Formula, Space group, System, experiment, Theory, Remark, Result
niobium silver carbide Nb2AgC, P63/mmc, -, -, DFT (PBEsol), -, DOS within ~0.2 eV of EF 0.532 states/eV per atom; VRH shear modulus G 61.20 GPa; Hill-averaged Young's modulus 164.4 GPa; C11 303.9 GPa; C12 123.9 GPa; C13 112.8 GPa
intermetallic SrAgCu2, R-3m, -, -, r²SCAN+SOC, -, DOS within ~0.2 eV of EF 0.369 states/eV per atom; average vF 7.366 10⁵ m/s
PtMn, Pm-3m, -, "PtMn (P4/mmm): ordered moment = 4.3 μB (powder, for Mn, 295 K, neutron diffraction)", r²SCAN+SOC, not the ground state, DOS within ~0.2 eV of EF 0.392 states/eV per atom; highest spin magnetic moment among all atomic sites 4.102 μ_B; max. abs. orbital moment on a single atom 0.066 μ_B
Si5C3Ge2, I-4m2, -1.6% (001) biaxial strain, -, HISS, -, DOS within ~0.2 eV of EF 0.114 states/eV per atom; average of the two in-plane principal stresses (tension taken as positive) -4.250 GPa